Simulation summary

DFT (r2SCAN) run on Y4O5 (space group P-1) finished: ΔHf = -3.5 eV per atom
DFT (r2SCAN) run on FeCo4Ir (space group P-6m2) finished: crystallographic density Dx = 11.36 g/cc, energy relative to competing phases = 161 meV per atom, atomization energy per atom = 5.03 eV per atom, density of states at the Fermi level = 0.71 per eV per atom
DFT (r2SCAN) run on Mg₃RuO₅ (space group C2/c) finished: calculated E_gap = 0.0 eV
hybrid DFT (HSE06) run on Rb₃NiO₂ (space group P4₁2₁2) finished: calculated smallest valence-to-conduction band separation at the same k-point = 2.77 eV
a learned potential, on a structure that the potential relaxed and DFT didn't run on Ca₂C₃ (space group C2/m) finished: volume of the MLFF-optimized structure without DFT optimization = 14.47 Å^3/atom, ΔEf with both energy and relaxation from an ML potential instead of DFT = -0.238 eV per atom, MLIP energy above competing phases (MLIP-relaxed structure, no DFT relaxation) = -70 meV per atom
DFT-PBEsol run on MgV₂Pd₂ (space group I4/mmm) (remark: the magnetic order is undecided) finished: maximum atomic magnetic moment μ_max = 0.41 μ_B, magnetization = 0.16 T, magnitude of the spin polarisation P at the Fermi energy = 37 %, energy gain of the FM state over the most stable alternative spin configuration = 1 meV per magnetic atom
DFT (r2SCAN) run on CoPd₅Pb₄Se₂S₂ (space group P-1) finished: calculated E_gap = 0.0 eV
DFT (r2SCAN) run on Mo₂PdCu (space group P2₁) finished: magnetic moment = 0.0 Bohr magnetons per atom
r2SCAN+U run on BiMg₂Fe₃O₉ (space group P6₃22) finished: bulk modulus = 165 GPa
r2SCAN+rVV10 run on CaY₂Po₄ (space group P2/m) finished: crystallographic density Dx = 6.87 g/cc, energy relative to competing phases = 14 meV per atom, atomization energy per atom = 4.37 eV per atom
DFT (r2SCAN) run on keutschite (AgCu₂AsS₄) finished: magnetic moment = 0.0 Bohr magnetons per atom
DFT-PBEsol run on Li₂Pd₂H (space group Cmce) finished: ΔHf = -0.4 eV per atom
r2SCAN+rVV10 run on BeAl₂Ge₂As₄ (space group I4₁/amd) finished: calculated smallest valence-to-conduction band separation at the same k-point = 0.29 eV
DFT (r2SCAN) run on AuInHfF₆ (space group P2₁/c) finished: crystallographic density Dx = 7.48 g/cc, energy relative to competing phases = 52 meV per atom, atomization energy per atom = 5.01 eV per atom, density of states at the Fermi level = 0.04 per eV per atom
DFT (r2SCAN) run on Sr₂TiSiO₆ (space group C2) finished: calculated smallest valence-to-conduction band separation at the same k-point = 2.83 eV
DFT-PBEsol run on tetragonal Ba-122 finished: bulk modulus = 76 GPa; vs observed: bulk modulus = 65.7 GPa (tetragonal ThCr2Si2-type, 300 K, high-pressure synchrotron powder XRD)
DFT (r2SCAN) run on Co₈Ni₁₅B₆ (space group Fm-3m) finished: magnetic moment = 0.6 Bohr magnetons per atom
DFT (r2SCAN) run on LuScVFe3 (space group P63mc), (10-10) surface finished: work function φ = 3.1 eV
r2SCAN+rVV10 run on Bi₂S₅ (space group P-1) finished: crystallographic density Dx = 5.64 g/cc, energy relative to competing phases = 49 meV per atom, atomization energy per atom = 3.20 eV per atom
r2SCAN+rVV10 run on PdGaS₃ (space group P2/c) finished: magnetic moment = 0.0 Bohr magnetons per atom
DFT (r2SCAN) run on SrNb2 (space group Fd-3m) finished: magnetic moment = 0.0 Bohr magnetons per atom
DFT (r2SCAN) run on MgCo (space group P4/nmm) finished: crystallographic density Dx = 4.47 g/cc, energy relative to competing phases = 76 meV per atom, atomization energy per atom = 3.14 eV per atom, density of states at the Fermi level = 0.59 per eV per atom
DFT (r2SCAN) run on Sc4B (space group I4/mmm) finished: volume per atom = 22 Å^3/atom
DFT (r2SCAN) run on Zr₂GeN₄ (space group Pnma) finished: magnetic moment = 0.0 Bohr magnetons per atom